First-principles data

tetragonal platinous sulfide by GGA-PBEsol (remark: without LO-TO splitting) → top optical phonon 477 cm-1
SiGe (space group R3m) by r²SCAN (remark: without LO-TO splitting) → top optical phonon 470 cm-1; vs expt.: Si0.5Ge0.5 (diamond-type random alloy, Fd-3m): highest zone-centre phonon 490 cm⁻¹ (film, 300 K, Raman scattering)